Calculated properties

crystal, space group, case, experiment, functional, remark, result
CuO, P42/mnm, -, CuO (C2/c): volume 10.13 Å³/atom (diffraction), PBEsol, -, cell volume per atom 11.7 Å³/atom
TaMo, Cmmm, +2.25% biaxial strain in the (100) plane, -, PBE, -, cell volume per atom 17.3 Å³/atom
monoclinic Ti₂NbMoS₈, C2/m, -, -, PBEsol, -, crystallographic density Dx 4.152 g/cm3; nearest-neighbor distance averaged over all atoms 2.411 Å; unit cell dimension a 11.43 Å; b-axis length 6.867 Å; length of lattice vector c 6.625 Å; lattice angle β of the conventional cell 123.7 degrees
In5AlP6, P-4m2, +2.4% uniaxial strain along [001], -, GFN1-xTB (tight binding), -, cell volume per atom 25.7 Å³/atom
tellurium-I, -, uniaxial strain ε = +1.6% along [112̄0], -, PBEsol, -, average transverse strain -0.429 %
monoclinic ordered Ga₁.₅Al₀.₅O₃, Cm, (001) plane strained biaxially by +3%, "Ga1.5Al0.5O3 (alloy, monoclinic beta, C2/m): band gap 5.15 eV (film, XPS energy loss onset)", GW (G₀W₀@PBE), -, theoretical band gap Eg 4.24 eV
LiBr2F, P4/mmm, -, -, LDA, doubtful: the cell is unstable against strain in DFT, elastic modulus C11 49.54 GPa; elastic modulus C12 21.24 GPa; elastic modulus C13 25.83 GPa; elastic modulus C33 126.0 GPa; elastic modulus C44 -10.78 GPa
tetragonal Mn₂AuZn, P4/mmm, +1.12% [001]/[110] shear strain, -, PBEsol, -, net magnetization 0.00 Bohr magnetons per atom
NbMo2ReS8, Imm2, -, -, optB88-vdW, -, cell volume per atom 18.7 Å³/atom
trigonal TaVC, P3̄m1, -, -, MACE-MPA-0 (machine-learned potential), without LO-TO splitting, highest optical phonon frequency at Γ 557 cm^-1
rhombohedral CaIn₂ZrO₆, R32, -, -, PBE, -, me* 0.46 mₑ
MoC, Fm-3m, on the lattice of VC, -, r2SCAN, doubtful, mean carrier speed at the Fermi energy 7.261 10⁵ m/s